Calculated properties

Ga2SiO5 in Cmcm / HSE06 / computed energy band gap: 5.1 eV
MgPtPdSn in F-43m, with the lattice vectors of MgPtPdAl / LDA / computed energy band gap: 0.0 eV
LiInO2 in I-42d / HSE06 / computed energy band gap: 3.1 eV; vs expt.: LiInO2 (I41/amd): optical gap = 4.0 eV (from a Tauc plot, at an unstated temperature, by diffuse reflectance, on a powder)
SiP in R-3m, at 1.5 GPa / LAK / computed energy band gap: 0.7 eV; vs expt.: SiP (Cmc21) at ambient pressure: band gap = 1.71 eV